Within HSE06, BaSe₂Te in P-42₁m, no. 113 is found to have a formation energy of -1.20 eV/atom.
Within r²SCAN, ErIrSi3 in I4mm is found to have a formation energy of -0.82 eV/atom.
CsKGa₂Pb₂ in P4mm, no. 99 was studied in r²SCAN, where its density equals 5.679 g/cm³, its mean distance to the nearest neighbour equals 3.164 Å, its lattice constant a equals 4.771 Å, its lattice constant c equals 9.325 Å and its mean distance from the Ga site to its 4 nearest neighbours equals 2.942 Å.
Within HSE06, InVO₄ in I4₁/a, no. 88 is found to have a calculated band gap of 3.20 eV.
BaSrZr₂As₄O₁₆ in C2/m, no. 12 was studied in r²SCAN, where its shortest distance from Sr to its first shell of neighbours equals 2.648 Å and its longest distance from Sr to its first shell of neighbours equals 2.676 Å.
WS₂ in P-6m2, no. 187 was studied in LDA, where its calculated band gap equals 1.11 eV. In experiments on WS2 (P-6m2), the optical gap is 2.01 eV (film, 1 layer, A exciton absorption peak).
Within r²SCAN+D3(BJ), TeO2H2 in P4/mmm (on the lattice of TeO2F2) is found to have a mean distance to the nearest neighbour of 1.744 Å and a mean distance from the H site to its first shell of neighbours of 1.665 Å.
Within MACE-MPA-0 (machine-learned potential), CeMnCuGe₂ in I-4m2, no. 119 (remark: without LO-TO splitting) is found to have a highest zone-center phonon of 215 cm-1.
MnP-type PdSi in Pnma, no. 62 was studied in PBEsol+DMFT, where its largest lasting moment of a d shell in the paramagnet equals 0.020 μB, its largest instantaneous moment of a d shell equals 0.780 μB and its mass enhancement of the quasiparticles equals 1.014.
Within r²SCAN, Sn₂Ge₅Se₃Te₄ in Cm, no. 8 is found to have a formation energy of -0.12 eV/atom.
VFe₃ in I4/mmm, no. 139 was studied in PBEsol+DMFT, where its largest lasting moment of a d shell in the paramagnet equals 1.558 μB, its largest instantaneous moment of a d shell equals 2.268 μB and its mass enhancement of the quasiparticles equals 3.169.
Ca₃Fe₂O₅Br₂ in I4/mmm, no. 139 (biaxially strained by -3% in the (001) plane) was studied in r²SCAN+D3(BJ), where its lattice constant a equals 3.740 Å, its lattice constant c equals 25.86 Å, its density equals 4.331 g/cm³, its mean distance to the nearest neighbour equals 2.221 Å, its shortest distance from O to its first shell of neighbours equals 1.884 Å and its longest distance from O to its first shell of neighbours equals 1.927 Å.
K₂MgCoH₆ in P-3m1, no. 164 (under an applied pressure of 7.5 GPa) was studied in PBEsol, where its volume equals 10.9 Å³/atom.
InGa₂AlP₄ in P-42m, no. 111 was studied in SOGGA11, where its bulk modulus equals 80 GPa.
ZnSnCl₆ in R-3, no. 148 (biaxially strained by +3% in the (0001) plane) was studied in PET-OMat-S (machine-learned potential), where its volume equals 25.5 Å³/atom.
Within PBEsol, ordered AlAs₀.₇₅Sb₀.₂₅ in I2₁2₁2₁, no. 24 is found to have an electron effective mass of 0.32 m_e.
RbCoO₆Br in P312, no. 149 was studied in PBEsol, where its formation energy equals -0.56 eV/atom.
LaCoAs in I4₁md, no. 109 was studied in PBEsol, where its elastic constant C33 equals 180.7 GPa, its elastic constant C44 equals 36.07 GPa, its Poisson's ratio (Hill average) equals 0.339, its longitudinal speed of sound in a polycrystal equals 4.659 km/s, its transverse speed of sound in a polycrystal equals 2.301 km/s and its elastic Debye temperature equals 285.1 K.
zinc-blende Sn₀.₅Ge₀.₅ was studied in GFN1-xTB (tight binding), where its energy relative to the Amm2 structure equals 204.1 meV/atom.
ZrTe₂ in P6₃/mmc, no. 194 was studied in LDA, where its calculated band gap equals 0.00 eV.
Within PBEsol+DMFT, CsCl-type CoSi in Pm-3m (-1% uniaxial strain along [111]) is found to have a largest lasting moment of a d shell in the paramagnet of 0.252 μB, a largest instantaneous moment of a d shell of 1.310 μB and a mass enhancement of the quasiparticles of 1.428.
Nb₄MnRu in Pmma, no. 51 was studied in PBEsol, where its formation energy equals -0.13 eV/atom.
Cs₂NaVI₆ in P-3m1, no. 164 (+4.5% [1-100]/[0001] shear strain) was studied in WC (remark: doubtful: the average over energy may be far from the value at the Fermi level itself, and can even change the other way), where its density of states within about 0.2 eV of the Fermi level equals 0.730 states/eV per atom.
Within optB86b-vdW, a sheet of ordered W₀.₅Mo₀.₅Te₂ is found to have a density of states within about 0.2 eV of the Fermi level of 0.159 states/eV per atom.